{"formula": "AgPAsN", "sg": "C2", "case": "C2 order with 50% unlike pairs", "xc": "DFT (PBEsol)", "volume [Å³ per atom]": 16.5}
{"formula": "HfIrMnSn", "sg": "#216", "xc": "RPA@r2SCAN", "energy of formation [eV per atom]": -0.49}
{"formula": "AgAuNi₆Zn₄", "sg": "#139", "xc": "HSE06 hybrid DFT", "density of states within about 0.4 eV of the Fermi level [states/eV per atom]": 0.269}
{"formula": "LiAg2BiCl6", "sg": "R3", "xc": "PET-MAD-S 1.6 (machine-learned potential)", "shear modulus (Hill average) [GPa]": 7.75, "Young's modulus (Hill average) [GPa]": 21.47, "elastic constant C11 [GPa]": 44.67, "elastic constant C12 [GPa]": 28.63, "elastic constant C13 [GPa]": 24.89, "elastic constant C33 [GPa]": 37.68}
{"formula": "FeMn₂Ni₈Pt", "sg": "#8", "case": "-1.6% (100) biaxial strain", "xc": "r2SCAN meta-GGA", "volume [Å³ per atom]": 11.3}
{"formula": "MoP", "sg": "P63/mmc", "xc": "BEEF-vdW", "energy of formation [eV per atom]": -0.59}
{"formula": "NiRu₅W₂", "sg": "#38", "xc": "MACE-MPA-0 (machine-learned potential)", "volume [Å³ per atom]": 14.1}
{"formula": "Ba2Fe2O5", "sg": "P4/mmm", "case": "spins up-down-up-down", "xc": "HSE06 hybrid DFT", "remark": "doubtful", "theoretical band gap [eV]": 1.56}
{"formula": "Ca₂CdIr₄Si₃", "sg": "#115", "xc": "N12-SX", "theoretical band gap [eV]": 0.00}
{"formula": "magnesium orthosilicate (Mg₂SiO₄)", "sg": "#12", "xc": "DFT (PBEsol)", "volume [Å³ per atom]": 9.1, "experiment": "Mg2SiO4 (Pnma): volume 10.37 Å³/atom (295 K, diffraction)"}
{"formula": "NiCu7", "sg": "I4/mmm", "xc": "HSE06 hybrid DFT", "density of states within about 0.2 eV of the Fermi level [states/eV per atom]": 0.238}
{"formula": "AuCuY₂", "sg": "#225", "xc": "rev-vdW-DF2", "density of states within about 0.2 eV of the Fermi level [states/eV per atom]": 0.572, "mean Fermi velocity [10⁵ m/s]": 4.324}
{"formula": "Ga₂In₂PSb₃", "sg": "#156", "xc": "DFT (PBEsol)", "volume [Å³ per atom]": 29.3}
{"formula": "Sc3Hf2TaRu6", "sg": "Cmmm", "xc": "HSE06 hybrid DFT", "density of states within about 0.4 eV of the Fermi level [states/eV per atom]": 0.264}
{"formula": "fluorite-type platinum dialuminide", "sg": "#225", "xc": "DFT-LDA", "density of states within about 0.2 eV of the Fermi level [states/eV per atom]": 0.390, "mean Fermi velocity [10⁵ m/s]": 10.06}
{"formula": "GeTa₈", "sg": "#139", "case": "using the Ta₈Sn cell parameters", "xc": "r2SCAN meta-GGA", "density of states within about 0.2 eV of the Fermi level [states/eV per atom]": 0.897}
{"formula": "VGa2O4", "sg": "Imma", "xc": "DFT (PBEsol)", "density of states within about 0.4 eV of the Fermi level [states/eV per atom]": 0.192, "spin polarisation near the Fermi level [%]": 49.40}
{"formula": "Fe₂Ge₃La₂Si", "sg": "#2", "xc": "PET-OMat-S (machine-learned potential)", "volume [Å³ per atom]": 19.4}
{"formula": "CI₂Se₄", "sg": "#33", "case": "pressure: 2 GPa", "xc": "r2SCAN+D3(BJ)", "hole mass (harmonic mean over directions) [m_e]": 1.623}
{"formula": "lithium tantalate (LiTaO₃)", "sg": "#63", "xc": "AM05", "volume [Å³ per atom]": 14.1, "experiment": "LiTaO3 (R3c): volume 10.56 Å³/atom (diffraction)"}
{"formula": "Ca₄O₅S₃Sn₂", "sg": "#6", "case": "+1% (001) biaxial strain", "xc": "DFT (PBEsol)", "energy relative to the unstrained cell [meV/atom]": 1.378, "mean in-plane stress, positive in tension [GPa]": 1.423}
{"formula": "Co₄FeNi₈", "sg": "#12", "case": "pressure: 6 GPa", "xc": "DFT (PBEsol)", "net moment [μB per atom]": 1.09}
{"formula": "SrMnP", "sg": "P4/nmm", "case": "at 4.5 GPa", "xc": "DFT-LDA", "net moment [μB per atom]": 0.45}
{"formula": "Mg₂Pb₃S₅", "sg": "#139", "xc": "HSE06 hybrid DFT", "theoretical band gap [eV]": 1.16}
{"formula": "K2NiF4-type calcium orthogermanate", "case": "uniaxial strain ∥ [110]: +1.5%", "xc": "HSE06 hybrid DFT", "volume [Å³ per atom]": 11.8, "experiment": "unstrained Ca2GeO4 (Pnma): volume 14.46 Å³/atom (295 K, diffraction)"}
{"formula": "InB2N3", "sg": "P63/m", "case": "at 2 GPa", "xc": "rVV10", "hole mass (harmonic mean over directions) [m_e]": 1.646}
{"formula": "CH₄N₂Se", "sg": "#14", "xc": "r2SCAN+D3(BJ)", "volume [Å³ per atom]": 12.5}
{"formula": "Lu₂SSe₂", "sg": "#5", "xc": "r2SCAN meta-GGA", "hole mass (harmonic mean over directions) [m_e]": 0.388, "energy relative to the Immm order [meV/atom]": -3.798}
{"formula": "TiMoS2Te2", "sg": "P-6m2", "xc": "rev-vdW-DF2", "density [g/cm³]": 5.921, "mean distance to the nearest neighbour [Å]": 2.594, "lattice constant a [Å]": 3.434, "lattice constant c [Å]": 12.72, "mean distance from the Ti site to its 6 nearest neighbours [Å]": 2.471}
{"formula": "FeMnTi₂", "sg": "#225", "xc": "DFT (PBEsol)", "net moment [μB per atom]": 0.10}
{"formula": "C₅H₅ClIN", "sg": "#11", "xc": "rVV10", "volume [Å³ per atom]": 13.9, "experiment": "volume 14.63 Å³/atom (295 K, diffraction)"}
{"formula": "C₂GeSi", "sg": "#156", "case": "pressure: 4 GPa", "xc": "HSE06 hybrid DFT", "theoretical band gap [eV]": 2.60}